Simulation summary

formula	symmetry	functional	remark	result	observed
zinc-blende BeTe	-	r²SCAN+rVV10	-	lattice constant a 5.638 Å	a = 5.626 Å (sphalerite, 298 K)
K3CdB5O10	P21/c	revPBE	it relaxed far from the starting structure	lattice constant a 8.065 Å; lattice constant b 20.001 Å; lattice constant c 8.680 Å; cell angle β 121.05 degrees	-
Ba2NiWO6	Fm-3m	hybrid DFT (HSE06)	-	lattice constant a 8.066 Å	a = 8.06 Å (powder, diffraction)
SrSeO4	P21/c	vdW-DF-cx	-	lattice constant a 6.865 Å; lattice constant b 7.358 Å; lattice constant c 8.666 Å; cell angle β 127.04 degrees	b = 7.34 Å (single crystal, single-crystal X-ray diffraction, on the paper's own axes)
A15 Mo3Si	Pm-3n	MS2	-	lattice constant a 4.874 Å	a = 4.9 Å (A15)
α-SeO2	-	BEEF-vdW	-	lattice constant a 8.805 Å; lattice constant c 5.257 Å	a = 8.364, c = 5.064 Å (tetragonal)
C40 TaSi2	P6422	PBE+D3	-	lattice constant a 4.747 Å; lattice constant c 6.541 Å	a = 4.782, c = 6.569 Å (CrSi2 type, hexagonal)
hexagonal La5Ge3	P6_3/mcm	r²SCAN+D3	-	lattice constant a 8.990 Å; lattice constant c 6.885 Å	a = 8.96, c = 6.8 Å (hexagonal)
cubic Cr2FeO4	Fd-3m	DFT (PBEsol)	-	lattice constant a 8.258 Å	a = 8.361 Å (spinel)
karrooite (Ti2MgO5)	-	RPBE	-	lattice constant a 3.772 Å; lattice constant b 9.903 Å; lattice constant c 10.237 Å	a = 3.739, b = 9.719, c = 10.016 Å (powder XRD, on the paper's own axes)
α-Zn3P2	P42/nmc	MS2	-	lattice constant a 8.009 Å; lattice constant c 11.255 Å	a = 8.1, c = 11.45 Å (tetragonal)
C15 Cu2Mg	-	r²SCAN+D3	-	lattice constant a 6.900 Å	a = 7.04 Å (Cu2Mg type (C15))
1T-SnSe2	P-3m1	BLYP	it relaxed far from the starting structure	lattice constant a 3.978 Å; lattice constant c 11.516 Å	a = 3.81, c = 6.14 Å (single crystal)
orthorhombic KH3Se2O6	Pbcn	MS2	-	lattice constant a 16.294 Å; lattice constant b 6.350 Å; lattice constant c 6.400 Å	-
tetragonal CdTl4I6	P4/mnc	PBE0	-	lattice constant a 9.415 Å; lattice constant c 9.898 Å	a = 9.232, c = 9.601 Å (293 K, diffraction)
LiClO4	Pnma	vdW-DF-cx	-	lattice constant a 8.721 Å; lattice constant b 6.837 Å; lattice constant c 4.864 Å	a = 8.657, b = 6.913, c = 4.832 Å (diffraction, on the paper's own axes)
σ-AlTa2	P4_2/mnm	B3LYP	-	lattice constant a 9.989 Å; lattice constant c 5.228 Å	a = 9.828, c = 5.232 Å (Nb2Al type)
tetragonal TiPbO3	P4mm	DFT (PBEsol)	-	lattice constant a 3.859 Å; lattice constant c 4.269 Å	a = 3.895, c = 4.171 Å (90 K, diffraction)
zircon VDyO4	-	HSE06+D3	-	lattice constant a 7.064 Å; lattice constant c 6.223 Å	a = 7.143, c = 6.313 Å (zircon)
NaMnF3	Pnma	PBE+U	-	lattice constant a 5.848 Å; lattice constant b 8.153 Å; lattice constant c 5.632 Å	a = 5.747, b = 8.004, c = 5.548 Å (diffraction, on the paper's own axes)
D03 AlFe3	-	r²SCANh	-	lattice constant a 5.832 Å	a = 5.78 Å (DO3, quoted for 25-35 at.% Al)
Ni3(BO3)2	Pnnm	PBE0	-	lattice constant a 4.453 Å; lattice constant b 5.407 Å; lattice constant c 8.308 Å	a = 4.459, b = 5.396, c = 8.297 Å (diffraction, on the paper's own axes)
LuNi	Pnma	BLYP	-	lattice constant a 7.021 Å; lattice constant b 4.127 Å; lattice constant c 5.390 Å	-
calcite-type FeCO3	-	revPBE+D3	D3 may have made this false	lattice constant a 4.712 Å; lattice constant c 15.241 Å	a = 4.691, c = 15.369 Å (rhombohedral siderite I (calcite type), powder, 300 K, hexagonal setting, synchrotron X-ray diffraction)
sodium β-alumina (Al11NaO17)	-	r²SCAN+D4	-	lattice constant a 5.584 Å; lattice constant c 22.527 Å	a = 5.59, c = 22.53 Å (beta alumina, nominal formula, Na-rich in practice)
trigonal Pb5Ge3O11	P3	rVV10	-	lattice constant a 10.349 Å; lattice constant c 10.835 Å	a = 10.19, c = 10.624 Å (ferroelectric, trigonal P3)
cubic K2S	Fm-3m	optB88-vdW	-	lattice constant a 7.355 Å	a = 7.39 Å (fluorite, X-ray diffraction)
hexagonal AlSc2	P6_3/mmc	LAK	-	lattice constant a 4.914 Å; lattice constant c 6.203 Å	a = 4.888, c = 6.166 Å (Ni2In type, powder, X-ray diffraction)
tetragonal Cu2CeSi2	I4/mmm	B3LYP	-	lattice constant a 4.173 Å; lattice constant c 10.049 Å	a = 4.092, c = 9.91 Å (198 K, diffraction)
cubic Hf3N4	I-43d	PBE0	-	lattice constant a 6.696 Å	a = 6.701 Å (powder X-ray diffraction)
orthorhombic FeSO4	Pnma	DFT (PBE)	-	lattice constant a 8.784 Å; lattice constant b 6.901 Å; lattice constant c 4.885 Å	a = 8.704, b = 6.801, c = 4.787 Å (293 K, diffraction, on the paper's own axes)
C-type Y2O3	-	DFT (r2SCAN)	-	lattice constant a 10.610 Å	a = 10.6 Å (bixbyite, phase in directionally solidified NiO-Y2O3 eutectic, X-ray diffraction)